Computed values

| formula | symmetry | system | measured | method | remark | result |
|---|---|---|---|---|---|---|
| Hf2Sn | I4/mcm | - | - | GGA-PBEsol | - | cell volume per atom 22 A^3/atom |
| NaNbO3 | Pm-3m | - | volume 12.24 Å³/atom (diffraction) | HSE06 hybrid DFT | - | cell volume per atom 12 A^3/atom |
| Cd3Zn2Se3Te2 | R3m | - | - | GGA-PBEsol | - | cell volume per atom 23 A^3/atom |
| N8Ti3Y5 | R-3m | uniaxial strain ∥ [1-100]: -0.8% | - | PET-OMat-S (machine-learned potential) | - | ΔE vs. the undeformed cell 0.787 meV/atom; tension-positive uniaxial stress -2.477 GPa |
| 1T-MnTe2 | - | - | MnTe2 (cubic, Pa-3): ordered moment 5 μB (for Mn, 4.2 K) | HSE06 hybrid DFT | - | density of states N(E) averaged over approximately EF ± 0.2 eV 0.336 states/eV per atom; spin polarization near EF 59.45 %; largest on-site spin moment 3.900 μB |
| Co2Mn2Ni6PdPt5 | Fmm2 | - | - | PET-OMat-S (machine-learned potential) | without LO-TO splitting | highest phonon wavenumber at q = 0 (without LO–TO splitting) 253 1/cm |
| O2Pb | Pnma | uniaxial strain ∥ [010]: +3% | - | HSE06 hybrid DFT | doubtful | computed minimum vertical band gap 0.492 eV |
| BrHILu | P-3m1 | P-3m1 configuration, 10% heteroatomic pairs | - | HSE06+D3 | - | unit-cell parameter a 3.832 Å; unit-cell edge length c 15.07 Å; ρ_calc 6.635 g/cm3; mean nearest-neighbour distance 2.586 Å |
| rock-salt TlCl | Fm-3m | -2% biaxial strain in the (110) plane | unstrained TlCl (Pm-3m): smallest direct gap 3.42 eV | GW (G0W0@r2SCAN) | - | computed minimum vertical band gap 3.597 eV |
| CdSc2 | I4/mmm | - | - | vdW-DF3-opt2 | - | computed band gap 0.0 eV |
| Ta4ReWMnV | Pmm2 | - | - | PET-OMat-S (machine-learned potential) | without LO-TO splitting | highest phonon wavenumber at q = 0 (without LO–TO splitting) 258 1/cm |
| BaSrSn2Se4 | P2/m | - | - | HSE06 hybrid DFT | - | computed band gap 1.6 eV |
| Bi2ClITe2 | P3m1 | - | - | PET-MAD-S 1.6+D3(BJ) (machine-learned potential) | - | polycrystalline shear modulus in the Voigt-Reuss-Hill approximation 11.53 GPa; Hill Young's modulus EH 29.35 GPa; single-crystal elastic constant C11 44.56 GPa; single-crystal elastic constant C12 17.68 GPa; single-crystal elastic constant C13 13.30 GPa; single-crystal elastic constant C33 25.35 GPa |
| B4GaP2Sb3 | R3m | - | - | vdW-DF2 | - | density of states N(E) averaged over approximately EF ± 0.2 eV 0.211 states/eV per atom |
| SiTe3 | P4/mmm | - | - | MACE-MPA-0 (machine-learned potential) | - | minimum optical phonon frequency ω_min at the Γ point (imaginary modes negative) -157.4 1/cm |
| AlGaNiPt2Ti | Pmm2 | Pmm2 configuration, 100% heteroatomic pairs | - | HSE06 hybrid DFT | doubtful: it includes the strain energy of another functional's geometry | ΔHf -0.8 eV/atom |
| AlAs | Pa-3 | - | AlAs (F-43m): shear modulus 42.4 GPa, Young's modulus 116 GPa, Poisson's ratio 0.27 | GFN1-xTB (tight binding) | - | polycrystalline shear modulus in the Voigt-Reuss-Hill approximation 35.49 GPa; Hill Young's modulus EH 90.50 GPa; single-crystal elastic constant C11 115.7 GPa; single-crystal elastic constant C12 42.68 GPa; single-crystal elastic constant C44 34.82 GPa; ν (Hill average) 0.275 |
| BeP4Si2Zn | Ama2 | - | - | PET-MAD-S 1.6 (machine-learned potential) | - | transverse wave speed cT in a polycrystalline solid 4.411 km/s; Debye temperature (elastic) 555.6 K |
| SSc3Zn | Cmcm | - | - | MACE-MPA-0 (machine-learned potential) | - | cell volume per atom 20 A^3/atom |
| PS2Y3 | C2/m | ordered variant in C2/m | - | optB88-vdW | - | density of states N(E) averaged over approximately EF ± 0.4 eV 0.369 states/eV per atom |
| Ta2RuCo3 | R-3m | - | - | SCAN | - | density of states N(E) averaged over approximately EF ± 0.2 eV 1.413 states/eV per atom |
| BaCu2S2 | I4/mmm | +1.5% uniaxial strain along [110] | unstrained BaCu2S2 (α, Pnma): band gap 2.3 eV | DFT-LDA | - | computed minimum vertical band gap 0.406 eV |
| AgF2 | Cmce | (010) in-plane biaxial strain of +0.5% | - | DFT-LDA | - | density of states N(E) averaged over approximately EF ± 0.2 eV 0.577 states/eV per atom; ΔE vs. the undeformed cell 0.298 meV/atom; direction-averaged in-plane stress σip (positive for tension) 0.797 GPa |
| PtS10Sn2Ta2 | P-3m1 | - | - | rev-vdW-DF2 | - | density of states N(E) averaged over approximately EF ± 0.4 eV 0.250 states/eV per atom |